Computed values

Calculations on BaMgCd intermetallic (P-6m2) with PET-OMAD-S (machine-learned potential) yield a volume of 32.3 Å³ per atom.
Calculations on Mg3HgSSe3 (Amm2) with DFT-LDA yield a volume of 25.2 Å³ per atom.
Calculations on Zr2TiS2Se4 (C2/m) with rev-vdW-DF2 yield a volume of 23.5 Å³ per atom.
With MACE-MPA-0 (machine-learned potential), we obtain for hafnium titanium nitride (Hf2Ti2N3) (Imm2) a volume of 12.2 Å³ per atom.
Calculations on CdCrF6 (R-3) with hybrid DFT (HSE06) yield a volume of 14.7 Å³ per atom. When it is measured, the volume is 13.42 Å³/atom (diffraction).
Calculations on LaYCu2Ga2 intermetallic (P-3m1) with DFT (r2SCAN) yield a volume of 20.7 Å³ per atom.
Calculations on Ta3Li2 intermetallic (I4/mmm) with r²SCAN+D3(BJ) yield a volume of 17.0 Å³ per atom.
With optPBE-vdW, we obtain for ZrPd3 intermetallic (Pm-3m) a volume of 16.5 Å³ per atom. In experiments on ZrPd3 (P63/mmc), the volume is 15.74 Å³/atom (diffraction).
With EAM (force field), we obtain for TaPt2 intermetallic (Immm) (at a pressure of 6 GPa) (remark: doubtful: it relaxed to a cell whose proportions differ from the given one's by over 8%) a volume of 15.8 Å³ per atom. Measurements on TaPt2 (Cmcm) at ambient pressure find a volume of 15.90 Å³/atom (diffraction).
Calculations on lanthanum bismuth oxide (La3BiO3) (C2/m) with GAM yield a volume of 23.6 Å³ per atom.
Calculations on barium palladium silicide (BaPd2Si) (R-3m) with optB88-vdW yield a volume of 23.2 Å³ per atom.
With PET-MAD-S 1.6 (machine-learned potential), we obtain for Cs4AuIBrCl (P2/m) a volume of 48.9 Å³ per atom.